Computed values

At the r2SCAN+SOC level, the (100) surface of TaW4Mo4 [I4/mmm] (14.2 Å film) shows a N(E) within ~0.2 eV of EF of 0.754 states/eV per atom. At the AM05 level, La substituting for Ba in Ba3Cr2S6 [R-3c] (1 in 12) (remark: not the ground state) shows a net μ_spin per cell of 25 μ_B and a maximum spin magnetic moment on a single atom of 3.629 μ_B. According to TM, a (111) slab of WMo [Fd-3m] (14.5 Å film) has a work function φ of 4.2 eV. According to mBEEF, a neutral Sc-site vacancy in ScCrS3 [R-3] (30-atom cell) has a net μ_spin per cell of 15 μ_B and a maximum spin magnetic moment on a single atom of 3.040 μ_B. At the BEEF-vdW level, LaPd2Rh2Hg [Imm2] shows an E_form of -0.4 eV/atom. At the DFT (PBEsol) level, a sheet of SnGe5S4Se8 (remark: doubtful: the gap is so narrow that the bands may be crossed or inverted) shows a calculated bandgap energy of 0.1 eV. At the r2SCAN+rVV10 level, Ti5Cu3 [Im-3m] shows an E_form of 0.0 eV/atom. According to DFT (r2SCAN), neutral antisite Ru on the Ga sublattice in RuCoGa2 [Fm-3m] (32-atom cell) (remark: doubtful) has a mean radial displacement of the defect's first coordination shell (positive outward) of 0.019 Å and a largest displacement of a host atom of 0.020 Å. According to DFT (r2SCAN), Ta4VB6 [P2/m] has a N(E) within ~0.4 eV of EF of 0.286 states/eV per atom. According to HSE06+D3, a sheet of HfSe2 [R-3m] (1 layer) has a calculated Eg (direct) of 2.273 eV. Measurements on bulk HfSe2 (1T, P-3m1) find a smallest direct gap of 2.02 eV (reflectivity). According to DFT (PBEsol), Cu substituting for Ag in HfCo4Ag [F-43m] (1 in 4) has a substitutional energy of -0.1 eV. At the MACE-MPA-0 (machine-learned potential) level, ScNi3Ga2 [P6_3/mmc] shows a softest optical mode frequency at q = 0 (negative if unstable) of 69.93 cm-1. At the DFT (r2SCAN) level, neutral antisite In on the Ta sublattice in Ta3In [Pm-3n] (32-atom cell) shows a mean radial displacement of the defect's first coordination shell (positive outward) of 0.061 Å and a largest displacement of a host atom of 0.108 Å. At the DFT (LDA) level, a (11-20) slab of Ag3Cu [P-6m2] (5.6 Å film) (remark: doubtful: it includes the strain energy of another functional's geometry) shows a surface energy of 1.4 J m⁻². According to DFT (LDA), aluminum orthoarsenate [Cmmm] has an average electron effective mass of 0.32 m_0. According to DFT (r2SCAN), Mn substituting for Cr (site 1 of 3) in Cr3HfTi2N6 [P3m1] (1 in 12) has a unit-cell edge length a of 3.038 Å, a lattice constant c of 14.52 Å, an average bond length at the dopant site (6 nearest neighbors) of 2.175 Å and a relative change in volume per atom of 0.642 %. According to MACE-MPA-0 (machine-learned potential), Rb5KAsBi [P3m1] has a GH of 3.25 GPa, a Young's modulus E in the Hill approximation of 8.79 GPa, an ω_max(Γ) of the simulation cell of 105.2 cm-1, a mixing energy relative to K6AsBi and Rb6AsBi in the P-6m2 structure of 9.514 meV per atom, a Poisson's ratio from the Hill-averaged bulk and shear moduli of 0.354 and a longitudinal sound velocity vl (polycrystalline) of 2.091 km/s. According to DFT (r2SCAN), the neutral Li interstitial in Tl2SnO3 [Pnma] (48-atom cell, from the pure elements) has a defect formation enthalpy ΔHf of -0.6 eV. According to r2SCAN+SOC, Ag substituting for Zn (next to 4 Pt and 4 Zn) in ZrPtZn2 [F-43m] (1 in 16) (remark: doubtful: it includes the strain energy of another functional's geometry) has a substitutional energy of 0.8 eV. At the hybrid DFT (HSE06) level, a (110) slab of Rb3As2 [C2/c] (6.3 Å film) shows a calculated bandgap energy of 0.0 eV. According to LC-ωPBE, cubic zinc dioxide has a calculated widest band gap in the vicinity of the Fermi level of 10.33 eV and a calculated occupied-unoccupied gap of 10.33 eV. When ZnO2 (Pa-3) is measured, the band gap is 4.6 eV (nanostructure, optical absorption). According to hybrid DFT (HSE06), a (311) slab of atokite (Pd3Sn) (4.8 Å film) has a calculated bandgap energy of 0.0 eV. At the DFT (LDA) level, a (111) slab of AuCu3-type YSn3 [Pm-3m] (5.4 Å film) shows a calculated bandgap energy of 0.0 eV. At the DFT (PBEsol) level, F substituting for O in a sheet of nickel(IV) oxide (1 in 24) (remark: doubtful: differences from other cells or methods may come from unequal k-meshes, smearings or other settings) shows a maximum spin magnetic moment on a single atom of 0.220 μ_B.